Computed values

| Crystal | Symmetry | System | Theory | Result | measured |
|---|---|---|---|---|---|
| S7SeSn4 | Cm, No. 8 | +1% strain applied along the [001] axis | PBE+D3(BJ) | volume 23.0 Å³/atom | - |
| LiCu4BiO4 | C2 | -1.5% biaxial strain in the (001) plane | GGA-PBEsol | mean electron effective mass 0.88 m_e | - |
| IrMn | P4/mmm | - | GGA-PBEsol | net magnetic moment 0.00 μB/atom | - |
| Cu2GaO4Sc | P-3m1, No. 164 | - | DFT-LDA | elastic constant C33 478.8 GPa; elastic constant C44 24.40 GPa | - |
| Ba2PPd4Si3 | P4mm, No. 99 | - | PET-OMat-S (machine-learned potential) | formation energy -0.67 eV/atom | - |
| K2PbGeO4 | C2 | - | LAK | volume 17.9 Å³/atom | - |
| MgO2Zn | Pm, No. 6 | - | GGA-PBEsol | calculated band gap 1.59 eV | MgO2Zn (alloy, P63mc): band gap 4.5 eV (film) |
| Mo2N3W | P63/mmc, No. 194 | - | PET-MAD-S 1.6 (machine-learned potential) | volume 10.0 Å³/atom | - |